Simulation summary

V2N (P42/mnm); SevenNet-l3i5 (machine-learned potential) (remark: without LO-TO splitting); highest Γ-point phonon frequency 536 1/cm
tetragonal CsO2, biaxial ε_∥ = +1.2%, (001) plane; optB88-vdW (remark: without LO-TO splitting); highest Γ-point phonon frequency 1112 1/cm [measured: unstrained CsO2 (I4/mmm): highest zone-centre phonon 1137 cm⁻¹ (300 K, Raman)]
Ca2Cu3AlPb4 (P-4m2); PET-OMat-S (machine-learned potential) (remark: without LO-TO splitting); highest Γ-point phonon frequency 236 1/cm
tetragonal Ir-Ru compound IrRu8 (I4/mmm); SevenNet-l3i5 (machine-learned potential) (remark: without LO-TO splitting); highest Γ-point phonon frequency 221 1/cm